Calculated properties

Mg₂Cd₂ZnHgTe₆ (P1) by PET-OMAD-S (machine-learned potential) => B_0 39 GPa
HfZr4Ti3Si8 (Pm) by LAK => DOS within ~0.4 eV of E_F 0.310 states/eV per atom
InScPI (P4mm) by rev-vdW-DF2 => formation energy per atom -0.68 eV atom⁻¹
alpha-cadmium sulfate by MACE-MPA-0 (machine-learned potential) => volume per atom 12.8 Å³/atom [experiment: volume = 12.12 Å³/atom (diffraction)]
BiPb2TaO6 (P4/mmm), at 12 GPa by DFT (PBE) => volume per atom 14.4 Å³/atom
A15 V₃Rh by DFT-LDA (remark: doubtful) => DOS within ~0.2 eV of E_F 0.812 states/eV per atom
La₃Ag₃Si₂Ge (P6̄), +1% biaxial strain in the (0001) plane, other dimensions held by DFT (PBE) (remark: doubtful) => DOS within ~0.2 eV of E_F 0.160 states/eV per atom
Cs₂Ag₈Te₃Se₃ (Pmm2) by MACE-MPA-0 (machine-learned potential) (remark: without LO-TO splitting) => highest-frequency Γ mode without LO–TO splitting 143 1/cm
InAlP2 (Cm) by r²SCAN+rVV10 => volume per atom 22.7 Å³/atom
WMoS₂Te₂, isolated sheet by GLLB-SC => effective mass of electrons 0.46 m_e
Al5P2As3 (R3m) by r²SCAN+D3(BJ) => hole effective mass (harmonic mean over directions) 0.344 m_e
Hg3S2Se (P3m1), at 2 GPa by DFT (PBE) => length of lattice vector a 4.246 Å, c-axis length 10.43 Å, calculated density 7.596 g/cc, average nearest-neighbour interatomic distance 2.580 Å, shortest Hg nearest-neighbour distance 2.552 Å, maximum first-shell bond length around mercury 2.674 Å